{"formula": "CoPt", "sg": "C2/m, monoclinic", "xc": "DFT-LDA", "electronic density of states near the Fermi level (within about 0.2 eV) [states/eV per atom]": 1.009, "mean Fermi velocity ⟨v_F⟩ [10⁵ m/s]": 3.143, "spin polarization P close to the Fermi level [%]": -64.59, "largest local spin magnetic moment μ_spin [Bohr magnetons]": 1.939, "experimental value": "CoPt (P4/mmm): ordered moment 1.7 μB (for Co, on a powder)"}
{"formula": "Li2VNbSe6", "sg": "P4/m", "xc": "DFT (PBEsol)", "calculated energy gap [eV]": 0.00}
{"formula": "tetragonal ClLaO", "case": "+3% biaxial strain in the (001) plane, other dimensions held", "xc": "HSE06@PBE", "calculated direct gap E_g,dir [eV]": 6.801}
{"formula": "ordered Ge0.25Si0.75", "sg": "R3m, rhombohedral", "case": "-2.4% biaxial strain in the (0001) plane", "xc": "GFN1-xTB (tight binding)", "E(ε) − E(0) [meV/atom]": 14.81, "average in-plane stress (σ_xx + σ_yy)/2 (tensile > 0) [GPa]": -4.527}
{"formula": "CoPtSi", "sg": "P63/mmc, hexagonal", "xc": "DFT (PBE)", "heat of formation [eV per atom]": -0.39}
{"formula": "ordered Ba0.5Ca0.5ZrO3", "sg": "Fm-3m, cubic", "xc": "SevenNet-0 (machine-learned potential)", "lowest zone-center optical phonon frequency (negative if imaginary) [cm^-1]": -175.9}
{"formula": "Hf2S6Zr", "case": "atomically thin sheet, +2% biaxial strain in its plane", "xc": "rev-vdW-DF2", "electron affinity χ [eV]": 5.30}
{"formula": "In4GaAlAs6", "sg": "P3m1", "xc": "PET-OMAD-S (machine-learned potential)", "lowest zone-center optical phonon frequency (negative if imaginary) [cm^-1]": 28.32}
{"formula": "GaN3ScY", "sg": "P3m1, trigonal", "xc": "DFT-LDA", "effective mass of electrons [m0]": 0.35}
{"formula": "AlGaMgO4", "sg": "R3m, rhombohedral", "case": "at 9 GPa", "xc": "vdW-DF-C09", "effective mass of electrons [m0]": 0.32}
{"formula": "Sb2Te3", "case": "sheet, -0.5% biaxial strain in its plane", "xc": "HSE06@PBE", "calculated direct gap E_g,dir [eV]": 1.252}
{"formula": "KGeAsCl2", "sg": "P-6m2", "case": "at 1.5 GPa", "xc": "DFT (PBE)", "volume per atom [Å³ per atom]": 28.6}